First-principles data

Q: What does PET-OMat-S (machine-learned potential) give for trigonal AlInN3Sc (space group P3m1)?
A: The ΔH_f is -0.88 eV/atom.

Q: What does PET-MAD-S 1.6 (machine-learned potential) give for orthorhombic AlGaNP (space group Pmm2)?
A: The volume per atom is 15.1 Å³ per atom.

Q: What does r2SCAN give for rhombohedral C2HfNb (space group R-3m)?
A: The lowest ω_opt(Γ) (< 0 if imaginary) is 143.4 1/cm.

Q: What does LDA give for tetragonal Cu2PtRh (space group I4/mmm) (on the lattice of Ru2RhPt)?
A: The DOS near E_F (about ±0.2 eV) is 1.480 states/eV per atom and the mean Fermi velocity ⟨v_F⟩ is 2.667 10⁵ m/s.

Measurements on CoGa (Pm-3m) find a volume of 11.98 Å³/atom (diffraction).
Q: What does PET-OMat-S (machine-learned potential) give for CsCl-type CoGa?
A: The volume per atom is 12.0 Å³ per atom.

Task: estimate the PBEsol result for rhombohedral InNaO2 (space group R-3m).
Answer: incompressibility 99 GPa

Task: estimate the GFN1-xTB (tight binding) result for tetragonal CHfN3V3 (space group P4mm).
Answer: volume per atom 8.9 Å³ per atom

Task: estimate the PET-OMAD-S (machine-learned potential) result for C15 Al2La.
Answer: volume per atom 21.6 Å³ per atom

Experimentally, unstrained NbB2 (hexagonal, P6/mmm) has a resistivity of 32 μΩ cm.
Q: What does PBEsol give for AlB2-type NbB2 (space group P6/mmm) (+0.5% uniaxial strain along [0001])?
A: The intrinsic resistivity at 300 K is 8.7 uOhm cm.

Measurements on unstrained SiC (6H, P63mc) find a density of 3210 kg/m³ (300 K).
Q: What does PBEsol give for SiC (space group P3m1) (+1% uniaxial strain along [1-100])?
A: The lattice parameter along the a axis is 3.105 angstrom, the lattice parameter c is 7.829 angstrom, the density is 3.074 g/cm³, the mean nearest-neighbour distance is 1.799 angstrom, the minimum first-shell coordination distance d_min of Si is 1.887 angstrom and the largest Si–ligand distance in the first coordination shell is 1.914 angstrom.

Experiment gives Ag (Fm-3m) a volume of 17.06 Å³/atom (diffraction).
Task: estimate the PBE result for cubic Ag (space group Fm-3m).
Answer: volume per atom 17.8 Å³ per atom

Experimentally, KO3Ta (Pm-3m) at ambient pressure has a bulk modulus of 230 GPa.
Task: estimate the PBEsol result for cubic KO3Ta (space group Pm-3m) (at 6 GPa).
Answer: incompressibility 230 GPa

Task: estimate the LDA result for rhombohedral CdHgTe2 (space group R3m).
Answer: theoretical energy band gap 0.00 eV

Q: What does r2SCAN give for tetragonal Ge2Si2TaW (space group P4/mmm)?
A: The lowest ω_opt(Γ) (< 0 if imaginary) is 130.0 1/cm.

Task: estimate the GFN1-xTB (tight binding) result for zinc-blende AlP (space group F-43m).
Answer: volume per atom 21.5 Å³ per atom

Task: estimate the PET-OMAD-S (machine-learned potential) result for trigonal Os2RuTi3 (space group P-3m1).
Answer: shear modulus (VRH average) 114.0 GPa, VRH-averaged elastic modulus E 292.4 GPa, max. Γ phonon freq. (computed cell) 282.9 1/cm, mixing enthalpy with respect to Pm-3m TiOs and Pm-3m TiRu -0.156 meV atom⁻¹, Voigt-Reuss-Hill Poisson ratio ν_VRH 0.283 and isotropic aggregate V_P 5.570 km s⁻¹